Task: estimate the PBEsol result for CdHg5S2Se4 (P1).
Answer: shear modulus (Hill average) 14.83 GPa, Young's modulus (Hill average) 40.79 GPa, highest zone-centre vibration of the computed cell 264.6 cm⁻¹, energy of mixing from Cd3SSe2 and Hg3SSe2 in the Cc structure 0.092 meV/atom, Poisson's ratio (Hill average) 0.375 and longitudinal speed of sound in a polycrystal 3.138 km/s

Task: estimate the PBEsol result for tetragonal Mg6NiPtPd4 (I4/mmm) (+0.8% uniaxial strain along [001]) (remark: without LO-TO splitting).
Answer: highest zone-center phonon 330 cm⁻¹

Task: estimate the HSE06 result for Mo2CuAl (P4/mmm) (remark: without LO-TO splitting).
Answer: highest zone-center phonon 342 cm⁻¹

Q: What does PBEsol give for tetragonal BaSrCa2Sb2O (I4mm) (-1.2% biaxial strain in the (001) plane) (remark: without LO-TO splitting)?
A: The highest zone-center phonon is 294 cm⁻¹.

Task: estimate the PBEsol result for trigonal RbNaTeCl6 (P312) (-3.6% uniaxial strain along [1-100], other dimensions held).
Answer: energy relative to the unstrained cell 2.560 meV/atom and uniaxial stress, positive in tension -0.704 GPa

Task: estimate the r²SCAN result for tetragonal CoPtSi4 (P4/mmm) (at 6 GPa).
Answer: change in volume -3.069 %

Task: estimate the r²SCAN-L result for tetragonal Zr2Ge (P4/nmm).
Answer: density of states within about 0.2 eV of the Fermi level 0.687 states/eV per atom

Q: What does MACE-MPA-0 (machine-learned potential) give for ReRh2 (Immm)?
A: The lowest optical phonon at the zone centre (negative if imaginary) is 112.6 cm⁻¹.

Q: What does PBEsol give for rhombohedral MgZn2Sc2O6 (R3m) (remark: without LO-TO splitting)?
A: The highest zone-center phonon is 687 cm⁻¹.

Q: What does LDA give for tetragonal Ag5BrI4 (I4/mmm)?
A: The hole mass (harmonic mean over directions) is 0.494 m_e.

Q: What does r²SCAN give for rhombohedral AuAlTe2 (R-3m)?
A: The calculated band gap is 0.56 eV.

Q: What does r²SCAN give for orthorhombic zinc silicon phosphide (ZnSiP2) (Pna2_1)?
A: The static dielectric constant is 11.1.
When ZnSiP2 (I-42d) is measured, the static permittivity is 11.2.

Q: What does r²SCAN+D3(BJ) give for stibnite antimony sulfide (Pnma) (+1.5% biaxial strain in the (001) plane)?
A: The calculated band gap is 1.46 eV.
Experiment gives unstrained Sb2S3 (orthorhombic stibnite, Pnma) a band gap of 1.7 eV (single crystal, optical absorption).

Task: estimate the r²SCAN result for monoclinic Sr4Br3Cl5 (Pm) (+3.6% shear strain between [100] and [010]).
Answer: lowest optical phonon at the zone centre (negative if imaginary) 30.73 cm⁻¹, mean electronic relative permittivity 2.760 and long-wavelength refractive index (mean over directions) 1.661

Task: estimate the MVS result for tetragonal MgCdSn2As4 (I-4).
Answer: calculated smallest direct gap 1.526 eV

Q: What does HSE06+BSE give for RbCsMgCl4 (I4mm)?
A: The binding energy of the lowest direct exciton is 1.103 eV, the energy of the lowest bright exciton is 5.308 eV and the refractive index at 589 nm with excitons is 1.767.